| Formula | Symmetry | Method | Atomic volume [Å³ per atom] | experiment |
|---|---|---|---|---|
| ordered Hf₀.₂₅Ti₀.₇₅ | Pm-3m | DFT (PBE) | 19 | - |
| SrLu₂O(BO₃)₂ | Amm2 | DFT (r2SCAN) | 13 | - |
| U₂FeSi | I4/mcm | DFT (r2SCAN) | 18 | - |
| greigite (iron(II,III) sulfide) | Fd-3m | r²SCAN+rVV10 | 17 | volume 17.20 Å³/atom (diffraction) |
| rock-salt cesium fluoride | - | r²SCAN+rVV10 | 26 | volume 27.11 Å³/atom (diffraction) |
| LuAgMo₂O₈ | I-4 | r²SCANh | 12 | - |
| PdTeI | P42/mmc | rev-vdW-DF2 | 32 | - |
| TlGaCr₂O₈ | C2/m | DFT (r2SCAN) | 15 | - |
| CsV₃Pb₄Bi | P6/mmm | DFT (r2SCAN) | 30 | - |
| wolframite InTaO4 | P2/c | r²SCAN+rVV10 | 12 | volume 11.98 Å³/atom (diffraction) |
| tetrahedral lithium iron(III) oxide | - | DFT (r2SCAN) | 11 | - |
| CuMnO₃ | Cm | DFT (r2SCAN) | 9 | - |
| Na2TeO3 | P-3 | DFT (r2SCAN) | 15 | Na2TeO3 (P21/c): volume 14.67 Å³/atom (diffraction) |
| Cs₂CoO₃ | C2/m | r²SCAN+U | 22 | - |
| CaSi₂CN₂ | Cc | DFT (r2SCAN) | 12 | - |
| WCl3 | Immm | r²SCAN+U+rVV10 | 24 | - |